Calculated properties

r²SCAN+rVV10 run on MnFeSe₂ in P4̄m2, #115, uniaxial [001] strain of +3% finished: net magnetization = 1.02 μB/atom
DFT (PBEsol) run on AgCoNi₂ in Imm2, #44 finished: net magnetization = 0.71 μB/atom
r2SCAN meta-GGA run on V₃Se₄ in P1̄, #2, under uniaxial strain of +1.5% in the [001] direction, other dimensions fixed finished: net magnetization = 0.57 μB/atom
PBEsol+SOC run on TiBrI2 in Ama2 (remark: doubtful: the k-mesh, or the interpolation on it, may be too coarse) finished: net magnetization = 0.12 μB/atom
optB88-vdW run on L12 CoPt₃ finished: net magnetization = 0.69 μB/atom [lab value: saturation moment per atom 0.61 μB]
DFT-LDA run on Fe₃RhNi₈ in C2/m, #12 finished: net magnetization = 1.15 μB/atom
HSE12s run on Fe₃Rh₂PdNi₆ in Pmm2, #25 (remark: doubtful: the cell isn't fully relaxed) finished: net magnetization = 1.53 μB/atom
mBEEF run on Co₂Pt in Cmcm, #63, AFM ↑↑↓↓ finished: net magnetization = 0.00 μB/atom
PBEsol+SOC run on Pt₂Co₅Cu in Cmmm, #65 finished: net magnetization = 1.11 μB/atom
r2SCAN meta-GGA run on D019 MoCo3 in P63/mmc, -2% uniaxial strain along [1-100] finished: net magnetization = 0.38 μB/atom
r2SCAN meta-GGA run on SrV₂MoO₈ in C2/m, #12, ε_biax = -1.5% in the (010) plane finished: net magnetization = 0.17 μB/atom
r2SCAN meta-GGA run on Ti₂VSn in P4₂/mmc, #131 finished: net magnetization = 0.00 μB/atom